Computed values

Task: estimate the PET-OMAD-S (machine-learned potential) result for ordered Ga0.125Al0.875As (#156).
Answer: mean lattice thermal conductivity at 300 K 33.79 W/(m K), lattice thermal conductivity across the c axis at 300 K 38.17 W/(m K), lattice thermal conductivity along the c axis at 300 K 25.01 W/(m K) and mean lattice thermal conductivity at 300 K with a single isotope of each element 33.92 W/(m K)

Task: estimate the r2SCAN meta-GGA result for ordered Ga0.75Al0.25Sb (#215) (at 8 GPa).
Answer: mean lattice thermal conductivity at 300 K 30.27 W/(m K) and mean lattice thermal conductivity at 300 K with a single isotope of each element 31.15 W/(m K)

Q: What does PET-OMat-S (machine-learned potential) give for primitive-mixed CuAu copper zinc tin sulphide?
A: The mean lattice thermal conductivity at 300 K is 8.068 W/(m K), the lattice thermal conductivity across the c axis at 300 K is 8.348 W/(m K), the lattice thermal conductivity along the c axis at 300 K is 7.506 W/(m K) and the mean lattice thermal conductivity at 300 K with a single isotope of each element is 8.177 W/(m K).
When Cu2ZnSnS4 (I-4) is measured, the thermal conductivity is 4.72 W/(m K) (300 K).

Task: estimate the PET-OMat-S (machine-learned potential) result for Ga3AsSb2 (P63mc).
Answer: mean lattice thermal conductivity at 300 K 12.85 W/(m K), lattice thermal conductivity across the c axis at 300 K 14.15 W/(m K), lattice thermal conductivity along the c axis at 300 K 10.26 W/(m K) and mean lattice thermal conductivity at 300 K with a single isotope of each element 13.05 W/(m K)

Task: estimate the PET-MAD-S 1.6 (machine-learned potential) result for Al2GaN3 (#44) (at 6 GPa).
Answer: mean lattice thermal conductivity at 300 K 125.5 W/(m K) and mean lattice thermal conductivity at 300 K with a single isotope of each element 132.8 W/(m K)

Task: estimate the PET-MAD-S 1.6 (machine-learned potential) result for SSe2Zn3 (#36).
Answer: mean lattice thermal conductivity at 300 K 14.64 W/(m K) and mean lattice thermal conductivity at 300 K with a single isotope of each element 15.35 W/(m K)

Task: estimate the PET-MAD-S 1.6 (machine-learned potential) result for BeSe3Zn2 (#44).
Answer: mean lattice thermal conductivity at 300 K 17.40 W/(m K) and mean lattice thermal conductivity at 300 K with a single isotope of each element 18.82 W/(m K)

Q: What does rev-vdW-DF2 give for SeTe2 (#160) (at 1.5 GPa) (remark: doubtful: two programs disagree under rev-vdW-DF2)?
A: The mean lattice thermal conductivity at 300 K is 3.147 W/(m K), the lattice thermal conductivity across the c axis at 300 K is 3.950 W/(m K), the lattice thermal conductivity along the c axis at 300 K is 1.540 W/(m K) and the mean lattice thermal conductivity at 300 K with a single isotope of each element is 3.188 W/(m K).

Q: What does PET-MAD-S 1.6 (machine-learned potential) give for zinc-blende MgSe (F-43m)?
A: The mean lattice thermal conductivity at 300 K is 24.23 W/(m K) and the mean lattice thermal conductivity at 300 K with a single isotope of each element is 27.04 W/(m K).

Task: estimate the PET-OMat-S+D3(BJ) (machine-learned potential) result for zinc-blende beryllium monoxide (at 8 GPa).
Answer: mean lattice thermal conductivity at 300 K 370.7 W/(m K) and mean lattice thermal conductivity at 300 K with a single isotope of each element 378.0 W/(m K)
When BeO (P63mc) at ambient pressure is measured, the thermal conductivity is 270 W/(m K) (ceramic, 323 K, 99.5% BeO).

Q: What does r2SCAN meta-GGA give for anatase TiO2 (I41/amd) (+3% shear strain between [100] and [001]) (remark: doubtful)?
A: The mean lattice thermal conductivity at 300 K is 9.241 W/(m K), the lattice thermal conductivity along the c axis at 300 K is 5.567 W/(m K) and the mean lattice thermal conductivity at 300 K with a single isotope of each element is 9.270 W/(m K).
As measured, TiO2 (I41/amd) has a thermal conductivity of 4.3 W/(m K) (film, 345 nm, along c, 295 K, time-domain thermoreflectance). As measured, TiO2 (anatase, I41/amd) has a thermal conductivity of 5.7 W/(m K) (300 nm polycrystalline sputtered film, through-thickness, electrical conductivity below 3 S/m, pulsed light heating thermoreflectance).

Task: estimate the PET-MAD-S 1.6 (machine-learned potential) result for ordered Mg0.5Zn0.5O (#65).
Answer: mean lattice thermal conductivity at 300 K 28.29 W/(m K) and mean lattice thermal conductivity at 300 K with a single isotope of each element 30.07 W/(m K)

Task: estimate the PET-OMat-S (machine-learned potential) result for GeSi2 (#164) (at 1 GPa).
Answer: mean lattice thermal conductivity at 300 K 65.44 W/(m K), lattice thermal conductivity across the c axis at 300 K 71.94 W/(m K), lattice thermal conductivity along the c axis at 300 K 52.42 W/(m K) and mean lattice thermal conductivity at 300 K with a single isotope of each element 75.37 W/(m K)

Q: What does PET-MAD-S 1.6 (machine-learned potential) give for monoclinic hafnium(IV) oxide (#14)?
A: The mean lattice thermal conductivity at 300 K is 12.54 W/(m K) and the mean lattice thermal conductivity at 300 K with a single isotope of each element is 12.59 W/(m K).
Experiment gives it a thermal conductivity of 1.14 W/(m K) (monoclinic).

Task: estimate the PET-OMAD-S (machine-learned potential) result for chalcopyrite lithium indium ditelluride.
Answer: mean lattice thermal conductivity at 300 K 3.290 W/(m K), lattice thermal conductivity across the c axis at 300 K 3.042 W/(m K), lattice thermal conductivity along the c axis at 300 K 3.786 W/(m K) and mean lattice thermal conductivity at 300 K with a single isotope of each element 3.328 W/(m K)

Q: What does PET-OMat-S (machine-learned potential) give for Cu2MgO4 (#141)?
A: The mean lattice thermal conductivity at 300 K is 19.82 W/(m K), the lattice thermal conductivity across the c axis at 300 K is 28.02 W/(m K), the lattice thermal conductivity along the c axis at 300 K is 3.398 W/(m K) and the mean lattice thermal conductivity at 300 K with a single isotope of each element is 20.14 W/(m K).

Q: What does r2SCAN meta-GGA give for ordered In0.8Ga0.2As0.4P0.6 (#160) (remark: doubtful)?
A: The mean lattice thermal conductivity at 300 K is 17.23 W/(m K), the lattice thermal conductivity along the c axis at 300 K is 13.46 W/(m K) and the mean lattice thermal conductivity at 300 K with a single isotope of each element is 17.31 W/(m K).

Q: What does r2SCAN meta-GGA give for InLiPdZr (#216)?
A: The mean lattice thermal conductivity at 300 K is 9.935 W/(m K) and the mean lattice thermal conductivity at 300 K with a single isotope of each element is 10.52 W/(m K).

Q: What does PET-OMat-S (machine-learned potential) give for ordered ZnSe0.75Te0.25 (#25)?
A: The mean lattice thermal conductivity at 300 K is 9.653 W/(m K) and the mean lattice thermal conductivity at 300 K with a single isotope of each element is 9.998 W/(m K).

Task: estimate the r2SCAN meta-GGA result for ordered Mg0.5Zn0.5S0.5Se0.5 (#25).
Answer: mean lattice thermal conductivity at 300 K 15.80 W/(m K) and mean lattice thermal conductivity at 300 K with a single isotope of each element 16.73 W/(m K)

Task: estimate the PET-OMat-S (machine-learned potential) result for In2O3 (diindium trioxide) (#160).
Answer: mean lattice thermal conductivity at 300 K 5.117 W/(m K), lattice thermal conductivity across the c axis at 300 K 5.165 W/(m K), lattice thermal conductivity along the c axis at 300 K 5.020 W/(m K) and mean lattice thermal conductivity at 300 K with a single isotope of each element 5.121 W/(m K)
In the lab, In2O3 (Ia-3) shows a thermal conductivity of 15 W/(m K) (single crystal, 300 K) and a thermal conductivity of 13.1 W/(m K) (300 K). In the lab, In2O3 (cubic, Ia-3) shows a thermal conductivity of 13.09 W/(m K) (single crystal, 298 K).

Q: What does PET-OMAD-S (machine-learned potential) give for NO2SrTa (#108)?
A: The mean lattice thermal conductivity at 300 K is 7.084 W/(m K), the lattice thermal conductivity across the c axis at 300 K is 7.379 W/(m K), the lattice thermal conductivity along the c axis at 300 K is 6.494 W/(m K) and the mean lattice thermal conductivity at 300 K with a single isotope of each element is 7.095 W/(m K).

Task: estimate the r2SCAN meta-GGA result for ZnTe (F-43m) (+2.25% biaxial strain in the (111) plane).
Answer: mean lattice thermal conductivity at 300 K 12.53 W/(m K), lattice thermal conductivity across the c axis at 300 K 12.04 W/(m K), lattice thermal conductivity along the c axis at 300 K 13.51 W/(m K) and mean lattice thermal conductivity at 300 K with a single isotope of each element 13.10 W/(m K)
Measurements on unstrained ZnTe (F-43m) find a thermal conductivity of 13.21 W/(m K) (295 K, photopyroelectric diffusivity and effusivity) and a thermal conductivity of 0.18 W/(cm K) (300 K, lattice part).

Task: estimate the PET-OMAD-S (machine-learned potential) result for Ag2O3 (silver sesquioxide) (#43).
Answer: mean lattice thermal conductivity at 300 K 16.66 W/(m K) and mean lattice thermal conductivity at 300 K with a single isotope of each element 16.89 W/(m K)

Q: What does PET-OMAD-S (machine-learned potential) give for PbO (plumbous oxide) (#87)?
A: The mean lattice thermal conductivity at 300 K is 1.760 W/(m K), the lattice thermal conductivity across the c axis at 300 K is 0.709 W/(m K), the lattice thermal conductivity along the c axis at 300 K is 3.862 W/(m K) and the mean lattice thermal conductivity at 300 K with a single isotope of each element is 1.763 W/(m K).
Experimentally, PbO (phase not stated) has a thermal conductivity of 2.77 W/(m K) (ceramic, 310.9 K, bulk density 7.98 g/cm3), a thermal conductivity of 2.77 W/(m K) (ceramic, 311 K, bulk density 7.98 g/cm3, not fully dense) and a thermal conductivity of 2.77 W/(m K) (ceramic, 311 K, not fully dense, bulk density 7.98 g/cm3, high vacuum apparatus).

Q: What does GGA-PBEsol give for AgP2Se2Tl3 (#115) (remark: doubtful)?
A: The mean lattice thermal conductivity at 300 K is 2.689 W/(m K), the lattice thermal conductivity across the c axis at 300 K is 3.010 W/(m K) and the mean lattice thermal conductivity at 300 K with a single isotope of each element is 2.699 W/(m K).

Q: What does r2SCAN meta-GGA give for wolframite InTaO4 (P2/c) (remark: doubtful: two programs disagree under PBEsol)?
A: The mean lattice thermal conductivity at 300 K is 12.28 W/(m K) and the mean lattice thermal conductivity at 300 K with a single isotope of each element is 12.29 W/(m K).

Task: estimate the PET-OMAD-S (machine-learned potential) result for rhombohedral tetraaluminium tricarbide (#166) (-2% biaxial strain in the (10-10) plane).
Answer: mean lattice thermal conductivity at 300 K 23.29 W/(m K), lattice thermal conductivity across the c axis at 300 K 25.84 W/(m K), lattice thermal conductivity along the c axis at 300 K 18.20 W/(m K) and mean lattice thermal conductivity at 300 K with a single isotope of each element 23.35 W/(m K)

Q: What does PET-MAD-S 1.6+D3(BJ) (machine-learned potential) give for half-Heusler NiSbY (-3.6% biaxial strain in the (001) plane)?
A: The mean lattice thermal conductivity at 300 K is 11.11 W/(m K), the lattice thermal conductivity across the c axis at 300 K is 11.94 W/(m K), the lattice thermal conductivity along the c axis at 300 K is 9.437 W/(m K) and the mean lattice thermal conductivity at 300 K with a single isotope of each element is 11.39 W/(m K).
As measured, unstrained NiSbY (F-43m) has a thermal conductivity of 2.3 W/(m K) (300 K, lattice part).

Task: estimate the PET-OMat-S (machine-learned potential) result for ScGaAlN3 (P3m1) (+0.5% uniaxial strain along [1-100]).
Answer: mean lattice thermal conductivity at 300 K 6.426 W/(m K), lattice thermal conductivity across the c axis at 300 K 7.046 W/(m K), lattice thermal conductivity along the c axis at 300 K 5.187 W/(m K) and mean lattice thermal conductivity at 300 K with a single isotope of each element 6.439 W/(m K)

Q: What does PET-OMAD-S (machine-learned potential) give for K2PdSe2 (Immm)?
A: The mean lattice thermal conductivity at 300 K is 1.952 W/(m K) and the mean lattice thermal conductivity at 300 K with a single isotope of each element is 1.971 W/(m K).

Q: What does PET-OMAD-S (machine-learned potential) give for AlAs2B (#115) (-2% biaxial strain in the (100) plane)?
A: The mean lattice thermal conductivity at 300 K is 35.48 W/(m K), the lattice thermal conductivity across the c axis at 300 K is 44.61 W/(m K), the lattice thermal conductivity along the c axis at 300 K is 17.21 W/(m K) and the mean lattice thermal conductivity at 300 K with a single isotope of each element is 36.15 W/(m K).